Crystal & Symmetry & System & Functional & Result & lab value \\
\hline
alpha-SnSe & Pnma & - & hybrid DFT (HSE06) & theoretical smallest direct gap 1.11 eV; theoretical band gap with SOC 0.51 eV & smallest direct gap = 1.05 eV (orthorhombic layered Pmcn, 300 K, polarised white-light reflection/transmission), band gap = 0.9 eV (orthorhombic GeS type) \\
Pt2TeSe2 & R-3m & - & vdW-DF3-opt2 & density 10.44 g/cm^3; E$_{hull}$ (compound itself excluded from the hull) 37 meV atom⁻¹; total DOS at the Fermi energy 0.30 per eV per atom & - \\
KAl$_3$SnP$_4$ & P3m1 & - & r2SCAN+rVV10 & incompressibility 58 GPa & - \\
KAu$_8$Ga$_{14}$ (001) surface & I4/mmm & a different cut & r2SCAN+rVV10 & surface formation energy 0.8 J m-2 & - \\
SnGe$_2$O$_6$ & P$\bar{3}$1m & temperature: 300 & DFT (r2SCAN) & lattice contribution to the thermal conductivity at 300 K, maximized over direction (Boltzmann equation, r2SCAN functional) 30.96 W/(m K); mean κ$_{lat}$ at 300 K with no phonon–isotope scattering (r2SCAN phonon BTE) 31.76 W/(m K); τ$_{4ph}$⁻¹/τ$_{tot}$⁻¹ for heat-carrying modes (r2SCAN-BTE, T = 300 K) 1.9 %; r2SCAN BTE mean free path Λ$_{50}$ at 50% thermal conductivity accumulation at 300 K 106.0 nm; aa component of the lattice thermal conductivity tensor at 300 K (BTE with r2SCAN force constants) 30.31 W/(m K); κ$_{ph}$(300 K) parallel to b from the Peierls–Boltzmann equation at the r²SCAN level 30.31 W/(m K) & - \\
MgV2CN2 & P63/mmc & - & DFT (PBEsol) & volume per atom 9 Å3/atom & - \\
LiY2TaO6 & P21/c & - & MPB, on r2SCAN with the gap of HSE06 & lower wavelength bound of a waveguide's anomalous-dispersion regime 564 nm & - \\
V$_2$Mn$_5$Co$_2$Al$_3$ & P$\bar{3}$m1 & - & DFT (r2SCAN) & net magnetic moment μ 0.2 μB/atom & - \\
Sc$_8$C$_3$P$_4$ (12$\bar{3}$2) surface & R$\bar{3}$m & - & DFT (r2SCAN) & surface formation energy 1.1 J m-2 & - \\
NaCoRh$_2$O$_5$ & Cmcm & - & r2SCAN+U & G 58 GPa; modulus of elasticity 155 GPa & - \\
Mg$_2$MnCu$_3$Sb$_2$As & Imm2 & - & DFT (r2SCAN) & formation energy per atom -0.3 eV atom⁻¹ & - \\
ZnHf$_2$Zr$_3$Ta$_2$O$_{16}$ & P2$_1$ & - & DFT (r2SCAN) & incompressibility 224 GPa & - \\
HfSnO$_4$ & P2$_1$/c & - & DD-RSH-CAM with spin-orbit coupling & offset of the lowest direct gap above the band gap calculated with DD-RSH-CAM 0.04 eV & - \\
α-aluminum arsenate & - & - & DFT (r2SCAN) & density 3.33 g/cm^3; E$_{hull}$ (compound itself excluded from the hull) -91 meV atom⁻¹; cohesive energy 5.15 eV atom⁻¹ & density = 3.25 g/cm³ \\
ErFe2Ge2C & P4/mmm & - & DFT (r2SCAN) & incompressibility 133 GPa & - \\
CdSnP$_{14}$ & Pnma & - & hybrid DFT (HSE06) & theoretical bandgap energy 2.0 eV & - \\